Compound & Space group & System & experiment & Functional & Remark & Result \\
\hline
La4AuBr5 & C2/m & (010) surface, 8.1 Å film & - & PET-OMat-S (machine-learned potential) & - & specific surface energy 0.42 J m⁻² \\
HfNb2Pd15Si3 & Cmmm & - & - & DFT-PBEsol & - & volume per atom 15.1 Å^3/atom \\
Ag₃AsO₄ (silver arsenate) & R3c & - & Ag3AsO4 (P-43n): volume = 14.31 Å³/atom (diffraction) & DFT (r2SCAN) & - & volume per atom 14.5 Å^3/atom \\
B1 Ba1 Ir2 P1 & I4mm & Al-for-B substitution, substitution level 1/5 & - & vdW-DF-C09 & - & electronic density of states near the Fermi level (within about 0.4 eV) 0.286 states/eV per atom \\
Hf4 Se1 & - & (100) slab, approx. thickness 8 Å, Sn instead of the outermost Hf & - & WC & - & electronic density of states near the Fermi level (within about 0.2 eV) 0.990 states/eV per atom \\
Ag1 Au1 Cu1 Ga2 & Fmm2 & - & - & PET-OMat-S (machine-learned potential) & - & volume per atom 16.4 Å^3/atom \\
Na₂SnF₆ (sodium hexafluorostannate) & P3̄1m & O-for-F substitution, substitution level 1/36 & - & DFT-PBEsol & - & substitution energy 3.83 eV \\
Ni5 Ti3 & P4/mmm & (110) face, 4.3 Å slab & - & DFT (r2SCAN) & - & specific surface energy 1.95 J m⁻² \\
Ag1 Cu5 Ni1 & R3m & (112̄0) face, 3.9 Å slab & - & DFT-PBEsol & - & net magnetization 0.08 μB/atom \\
Ag2PbBr4 & C2/m & (110) surface, 12.7 Å film & - & HISS & - & theoretical E_g^dir 3.939 eV \\
chalcopyrite AgInSe2 & I-42d & Cr substituting for In, 1 in 8 & undoped AgInSe2 (I-42d): band gap = 1.22 eV (single crystal, 295 K, optical absorption edge) & LC-ωPBE & doubtful & theoretical largest eigenvalue gap in the neighborhood of the Fermi level 1.841 eV; theoretical HOMO-LUMO gap 0.000 eV \\
Pb2 Pt1 & I4/mcm & - & - & DFT (r2SCAN) & - & electronic density of states near the Fermi level (within about 0.2 eV) 0.486 states/eV per atom \\
Cu1 Ni1 Pd1 & I4mm & - & - & DFT-PBEsol & - & C12 123.8 GPa; C13 178.2 GPa; C33 219.1 GPa; C44 112.5 GPa; largest local magnetic moment (spin contribution) 0.514 μ_B; Poisson's ratio (Hill) 0.346 \\
LaNiO3 & C2/c & (010) surface, 8.2 Å film & - & SevenNet-0 (machine-learned potential) & doubtful & specific surface energy 0.93 J m⁻² \\
Al3 As6 Ga1 In6 P4 & Pm & - & - & DFT-PBEsol & - & harmonic average of the effective mass of holes over crystal directions 0.096 m_0; excess enthalpy over a mechanical mixture of R3m In₃Ga₂P₂As₃ and R3m In₃Al₂P₂As₃ -1.897 meV/atom \\
SiS₂ (silicon disulfide) & P2₁/c & Pt-for-Si substitution, substitution level 1/12 & - & r2SCAN+D3(BJ) & - & substitution energy 3.44 eV \\
GeTe (germanium telluride) & P4/m & (001) face, 9.9 Å slab & GeTe (R3m): electron affinity = 4.2 eV (2e+20 carriers per cm³, from Al-Al2O3-GeTe junction, tunnelling) & AM05 & - & CBM depth below vacuum 4.04 eV \\
Cu2 Se2 Si1 Te2 Zn1 & C2 & In-for-Zn substitution, dopant: In, 25% & - & TM & doubtful & net spin magnetisation per cell 0.337 μ_B; largest local magnetic moment (spin contribution) 0.069 μ_B \\
O4 Sn2 Ti1 & P4₂/mbc & - & - & vdW-DF-C09 & - & ΔH_f -2.23 eV per atom \\
Ag4Cu & P4/nmm & (110) surface, 8.1 Å film & - & hybrid DFT (HSE06) & doubtful: it includes the strain energy of another functional's geometry & specific surface energy 0.89 J m⁻² \\
Au3 Cu1 Ni2 Sn6 & P3̄1m & (112̄0) face, 7.2 Å slab & - & HSE12 & - & work function Φ 4.18 eV \\
Co2 Rh3 Ru3 & R3̄m & (112̄0) face, 6.6 Å slab & - & SevenNet-l3i5 (machine-learned potential) & - & specific surface energy 2.47 J m⁻² \\
C1 N1 P2 Ti4 & P3̄m1 & - & - & DFT (r2SCAN) & - & ΔH_f -1.37 eV per atom \\
Ag2 Ge1 S4 Sr1 & I222 & - & - & r2SCAN+SOC & - & conduction-band effective mass 0.25 m_0 \\
Co3 Fe1 Sc2 & P6₃/mmc & (101̄0) face, 8.4 Å slab & - & DFT-PBEsol & - & work function Φ 3.44 eV \\
Cd1 Hg2 Se2 Te3 Zn2 & Cm & - & - & hybrid DFT (HSE06) & - & volume per atom 30.3 Å^3/atom \\
BaY2Ag3 & - & (110) film, about 8 Å thick (on the ordered crystal's own axes), with Eu for the outermost Ba & - & DFT-PBEsol & - & work function Φ 3.15 eV \\
Mg1 O2 Zn1 & P4/nmm & (100) face, 9.0 Å slab & - & mBEEF & - & ionization potential 4.99 eV \\
HfSb₂ (hafnium diantimonide) & P4/nmm & - & - & MS-B86bl & - & electronic density of states near the Fermi level (within about 0.4 eV) 0.339 states/eV per atom \\
Ca2Cu3AlGe4 & P-4m2 & neutral Cu-on-Ge antisite (site 1 of 3), 30-atom cell & - & optPBE-vdW & - & electronic density of states near the Fermi level (within about 0.4 eV) 0.287 states/eV per atom \\
La3Ti2N6 & - & (101) film, about 8 Å thick (on the ordered crystal's own axes), with Zr for the outermost Ti & - & HISS & doubtful: this k-mesh is coarse for a metal & work function Φ 4.29 eV \\
FrTl3I4 & Cmmm & Cd substituting for Tl (site 1 of 2), 1 in 12 & - & DFT (r2SCAN) & - & net spin magnetisation per cell 1 μ_B; largest local magnetic moment (spin contribution) 0.520 μ_B \\